First-principles data

BiSbTe₃ in R3m, atomically thin sheet, 2-layer; HSE06 (remark: doubtful); ionization energy: 5.0 eV
zinc-blende SiGe in F-43m, (110) surface, 6.0 Å film, hydrogen-capped; GGA-PBE; ionization energy: 4.8 eV
thorium(IV) silicate, thin (110)-oriented layer, thickness ≈ 13 Å, S substituted for the outermost O; GGA-PBEsol; ionization energy: 6.0 eV
AlGa₂N₃ in Fmm2, atomically thin sheet, 3-layer; r2SCAN+rVV10; ionization energy: 5.8 eV
Pb₂SeTe(001) surface in P1̄, 14.5 Å thick film; GGA-PBEsol; ionization energy: 4.1 eV
In₃PSb₂(010) surface in Imm2, 13.4 Å thick film; PBE+D3(BJ); ionization energy: 4.6 eV
Zn₂GeP₂Cl₂ in C2, atomically thin sheet, 1L nanosheet; PBE+D3(BJ) (remark: doubtful); ionization energy: 4.9 eV
Al2TeSe, As substituting for Te in a sheet, 1 in 9; GGA-PBE (remark: doubtful); ionization energy: 5.2 eV
hafnium(IV) silicate(010) surface in Cmmm, 9.7 Å thick film; LDA; ionization energy: 7.1 eV
Ge₅SiC₂(112̄0) surface in P3m1, 9.0 Å thick film; GGA-PBEsol; ionization energy: 4.6 eV
rutile (titanium(IV) oxide), (100) slab, 4.6 Å thick film; rSCAN; ionization energy: 8.5 eV; vs measured: TiO2 (P42/mnm): ionisation energy 8.2 eV ((110) face)
Hf₂ZrS₃Se₃, atomically thin sheet; GGA-PBEsol; ionization energy: 5.7 eV